Calculated properties

Within DFT (PBE), ReTbSi2 in Cmcm, #63 (remark: 4f moments left out) is found to have a magnetic moment of 0.00 μB per atom. CsI in P-6m2, #187 was studied in DFT (PBE), where its magnetic moment equals 0.00 μB per atom. CsLa2Br5 in I4/mcm was studied in hybrid DFT (HSE06), where its computed band gap equals 0.79 eV. Within hybrid DFT (HSE06), KLaGeS4 in P21 is found to have a computed least direct gap of 3.51 eV. When KLaGeS4 (P21) is measured, the band gap is 3.34 eV.